Simulation summary

compound; space group; case; theory; remark; result; experimental value
potassium lanthanum telluride KLaTe2; R-3m, #166; -; PBEsol; -; "lowest optical-branch frequency at the BZ center (negative for an imaginary mode) 87.89 cm-1; lattice thermal conductivity (κ_xx + κ_yy + κ_zz)/3 at 300 K 2.285 W/(m K); κ_ph(300 K) perpendicular to the c axis 2.749 W/(m K); κ_ph ∥ c at 300 K 1.356 W/(m K); Tr(κ_L)/3 at 300 K with zero isotopic mass variance 2.319 W/(m K)"; -
B32 LiGa; -; (001) in-plane biaxial strain of -1%; PBE; without LO-TO splitting; highest Γ-point phonon frequency 348 cm-1; -
AuCu3-type ScIn3; -; -; r2SCAN; doubtful; avg. Fermi velocity v_F 6.138 10⁵ m/s; -
RbLuS2; R-3m; -; PBEsol; -; calculated electronic band gap 2.07 eV; RbLuS2 (R-3m): band gap = 4.0 eV (doped, band edge in photoluminescence excitation)
perovskite-type ScRh3B; -; -; r2SCAN; -; volume 13.8 Å^3/atom; volume = 13.56 Å³/atom (diffraction)
O3-NaCoO2; R-3m; -0.5% biaxial strain in the (0001) plane; LDA (VWN); doubtful; directionally averaged hole effective mass (harmonic mean) 3.672 mₑ; -
scandium aluminum nitride ScAl2N3; P3m1, #156; +1% axial strain in the [0001] direction; PBEsol; -; strain averaged over the two transverse directions -0.199 %; -
half-Heusler ScNiSb; F-43m, #216; (001) in-plane biaxial strain of +1.5%; vdW-DF-cx; -; calculated electronic band gap 0.21 eV; unstrained ScNiSb (F-43m): band gap = 0.38 eV (Arrhenius fit of resistivity)
zirconium vanadium nitride ZrVN2; R-3m, #166; -; vdW-DF2; -; "N(E) within ~0.2 eV of E_F 0.519 states/eV per atom; avg. Fermi velocity v_F 4.027 10⁵ m/s"; -
Na4H3I; Pm-3m, #221; -; PBEsol; -; K_0 19 GPa; -
aluminum niobium carbide AlNbC2; P-6m2, #187; -; PET-OMAD-S (machine-learned potential); -; K_0 219 GPa; -
InBPSb; R3m, #160; (0001) in-plane biaxial strain of +1.5%; vdW-DF-C09; -; "directionally averaged hole effective mass (harmonic mean) 0.133 mₑ; E_strain 4.796 meV atom⁻¹; average of the two in-plane principal stresses (tension taken as positive) 2.250 GPa"; -